Calculated properties

When Cu2 Hf1 Zn1 (P4/mmm) (using the HfIr2Zn cell parameters) is calculated with HSEsol+SOC (remark: doubtful), the Fermi-surface average of v_F is 4.175 10⁵ m/s.

When B3 N4 Ti1 (Pm) is calculated with r²SCAN-L, the mean atomic volume is 7.8 Å^3/atom.

We ran DFT-LDA on Ca4 Cl1 I1 N2 (R-3m) and found that its electron effective mass m* is 0.52 m0.

We ran GFN1-xTB (tight binding) on B5 N4 P1 (I-4) and found that its electron effective mass m* is 0.75 m0.

When KLi2F3 (Immm) (+1.6% biaxial strain in the (010) plane, other dimensions held) is calculated with evGW0@PBEsol, the calculated min. direct gap is 11.54 eV.

We ran DFT (PBEsol) on Cu2 Mg3 (P-3m1) (remark: without LO-TO splitting) and found that its maximum zone-center phonon frequency (no LO-TO splitting) is 289 cm⁻¹.

We ran SOGGA on C1 Ca1 Ni1 (P42/mmc) and found that its ΔE_f is 0.09 eV per atom.

When Al3 Cu4 Ga1 Ge4 (I4mm) is calculated with hybrid DFT (HSE06), the calculated E_g is 0.00 eV.

In the lab, unstrained ZnSnP2 (chalcopyrite, I-42d) shows a band gap of 1.6 eV. When chalcopyrite zinc tin phosphide (I-42d) (+3% axial strain along [110] at fixed cross-section) is calculated with HISS+SOC, the calculated min. direct gap is 1.805 eV.

When Hf1 Ir6 Sc3 Zr2 (C2/m) is calculated with hybrid DFT (HSE06), the calculated E_g is 0.00 eV.

We ran PET-MAD-S 1.6 (machine-learned potential) on Li4RaSb2 (R-3m) (+0.5% biaxial strain in the (0001) plane) and found that its mean atomic volume is 26.1 Å^3/atom.

When Cd2 Hg1 S2 Te1 (Imm2) ((010) biaxial strain, ε = +3%) is calculated with DFT-LDA (remark: without LO-TO splitting), the maximum zone-center phonon frequency (no LO-TO splitting) is 271 cm⁻¹.

We ran DFT (PBEsol) on lithium stannate (Cmmm) (ε_[100] = +2.4%, uniaxial) (remark: without LO-TO splitting) and found that its maximum zone-center phonon frequency (no LO-TO splitting) is 614 cm⁻¹.

When Cs2 Pd1 Se2 (Immm) is calculated with DFT (PBEsol), the polycrystalline transverse sound velocity is 1.397 km/s and the Debye temperature from elastic wave velocities is 148.3 K.

When Al1 As2 B3 P2 (Fmm2) is calculated with PET-OMat-S (machine-learned potential), the G_VRH is 87.97 GPa, the VRH Young's modulus is 211.5 GPa, the highest Γ-point phonon frequency of the simulation cell is 687.4 cm⁻¹, the mixing energy relative to B2AsP and Al2AsP in the P-4m2 structure is 171.0 meV per atom, the ν_H is 0.202 and the Vickers hardness (empirical model) is 13.28 GPa.

We ran DFT (r2SCAN) on Al3 As3 Ga1 P1 (Amm2) ((001) biaxial strain, ε = +1.5%) and found that its calculated E_g is 1.42 eV.

We ran vdW-DF3-opt2 on Ba3GaO4F (I4/mcm) and found that its mean atomic volume is 16.9 Å^3/atom.

When Cu1 Nb1 Pd2 (P4/mmm) is calculated with MGGAC, the calculated E_g is 0.00 eV.

We ran PET-OMat-S (machine-learned potential) on Rb2HfCl2I4 (C2/m) (+1% uniaxial strain along [100], other dimensions held) (remark: without LO-TO splitting) and found that its maximum zone-center phonon frequency (no LO-TO splitting) is 281 cm⁻¹.

We ran vdW-DF2 on Bi1 Ca2 La1 O6 (C2/m) and found that its electron effective mass m* is 0.59 m0.

When Au1 Si1 Sr1 (P-6m2) is calculated with optPBE-vdW, the Debye temperature from elastic wave velocities is 229.7 K.

We ran DFT (PBEsol) on Ba3MgC4N8 (R-3m) and found that its electron effective mass m* is 0.58 m0.

When In3 La1 N6 Sc2 (P3m1) is calculated with DFT (PBEsol) (remark: doubtful), the static ε_r is 66.2.

We ran r²SCAN-L on CaZrBi2 (R-3m) (+1.2% uniaxial strain along [1-100]) and found that its calculated E_g is 0.00 eV.

When Sc2BiAs (R-3m) is calculated with PET-OMAD-S (machine-learned potential), the elastic constant C44 is 58.00 GPa, the ν_H is 0.278, the polycrystalline longitudinal elastic wave velocity v_l is 4.283 km/s, the polycrystalline transverse sound velocity is 2.377 km/s and the Debye temperature from elastic wave velocities is 277.9 K.

When WTi2C3 (Cm) (on the lattice of WMo2C3) is calculated with optB88-vdW, the density of states N(E) averaged over approximately E_F ± 0.2 eV is 0.626 states/eV per atom.

We ran MS0 on Y3CuZn2Al3 (P-62m) and found that its mean atomic volume is 19.7 Å^3/atom.

When In4GaPAs4 (R3m) is calculated with HSE12, the mean atomic volume is 26.6 Å^3/atom.

We ran DFT-LDA on Ag1 Al2 Zr1 (P4/mmm) and found that its ΔE_f is -0.43 eV per atom.

When Ag1 Cd1 Cu1 Si1 Te4 (I-4) ((110) biaxial strain, ε = +2%) is calculated with SevenNet-l3i5 (machine-learned potential), the mean atomic volume is 31.1 Å^3/atom.

When Ga5P4As (Imm2) is calculated with DFT (PBEsol), the ΔE_f is -0.39 eV per atom.

When As2 Ca1 Sr1 Zn1 (Cmc21) is calculated with hybrid DFT (HSE06), the calculated E_g is 1.40 eV.